{"formula": "In4Ga2AlAs7", "sg": "No. 8", "xc": "HSE06", "calculated widest gap near the Fermi level [eV]": 0.546, "calculated gap between filled and empty levels [eV]": 0.546}
{"formula": "CsAsF4", "sg": "C2", "observed": "CsAsF4 (P21): volume = 21.10 Å³/atom (diffraction)", "xc": "PET-MAD-S 1.6 (machine-learned potential)", "volume [Å³/atom]": 21}
{"formula": "W2TiSiC4", "sg": "No. 156", "case": "(11-20) face, 8.0 Å film", "xc": "PBEsol", "ionization energy [eV]": 4.5}
{"formula": "Sr7Au3", "sg": "No. 186", "case": "neutral Sr-site vacancy (VSr) (site 2 of 3), 40-atom cell", "xc": "HSEsol", "density of states within about 0.4 eV of the Fermi level [states/eV per atom]": 0.630}
{"formula": "Mg6InGa5", "sg": "No. 12", "case": "neutral Ga-site vacancy (VGa) (site 3 of 3), 24-atom cell, from the pure elements", "xc": "HSE06", "remark": "doubtful: it includes the strain energy of another functional's geometry", "formation energy [eV]": 0.8}
{"formula": "W2PtPd3", "case": "(110)-oriented film, about 9 Å thick (on the ordered crystal's own axes)", "xc": "PBEsol", "density of states within about 0.2 eV of the Fermi level [states/eV per atom]": 0.597}
{"formula": "NiCu4Al2", "sg": "R3m", "case": "(11-20) surface, 5.3 Å film", "xc": "LDA", "work function [eV]": 4.2}
{"formula": "HfTaNb", "sg": "No. 156", "case": "Zr-for-Nb substitution (ZrNb), 1 in 9", "xc": "HSEsol", "density of states within about 0.4 eV of the Fermi level [states/eV per atom]": 0.920}